Calculations on SrKP (F-43m) with GGA-PBEsol yield a calculated electronic band gap of 1.23 eV.
With HSE, we obtain for Y2LuAlO (P4/mmm) (under an applied pressure of 10 GPa) a calculated electronic band gap of 0.00 eV.
With r2SCAN+SOC, we obtain for CaB<sub>2</sub>HfO<sub>6</sub> (R-3c) (-3.6% biaxial strain in the (0001) plane, other dimensions held) a calculated electronic band gap of 5.74 eV.
Calculations on InCu<sub>2</sub>Zr (Pmmm) with HISS yield a calculated electronic band gap of 0.00 eV.
Experiment gives VO2 (monoclinic M1, P21/c) a band gap of 0.6 eV. With PBEsol+U+SOC, we obtain for vanadium dioxide (Fm-3m) a calculated electronic band gap of 0.00 eV.
Calculations on Ti<sub>4</sub>C<sub>3</sub>N (Cmmm) with r²SCAN yield a calculated electronic band gap of 0.00 eV.
In experiments on unstrained Ag3PS4 (Pmn21), the optical gap is 2.43 eV (at room temperature, by diffuse reflectance). With HSE, we obtain for silver thiophosphate (Pmn2<sub>1</sub>) (+1% biaxial strain in the (001) plane) a calculated electronic band gap of 2.20 eV.
With r2SCANh, we obtain for indium niobate (F-43m) a calculated electronic band gap of 5.88 eV.
Experimentally, unstrained ZnGeN2 (Pna21) has a band gap of 3.2 eV. With LDA (VWN), we obtain for zinc germanium nitride (R-3m) (+1% biaxial strain in the (10-10) plane) a calculated electronic band gap of 0.55 eV.
With LDA, we obtain for InAl3P3Sb (Pmm2) a calculated electronic band gap of 0.82 eV.
Calculations on GaSnSr<sub>2</sub>Si (Pm) with HSE yield a calculated electronic band gap of 0.00 eV.
With HISS, we obtain for BiHgLiF<sub>6</sub> (P3) a calculated electronic band gap of 5.50 eV.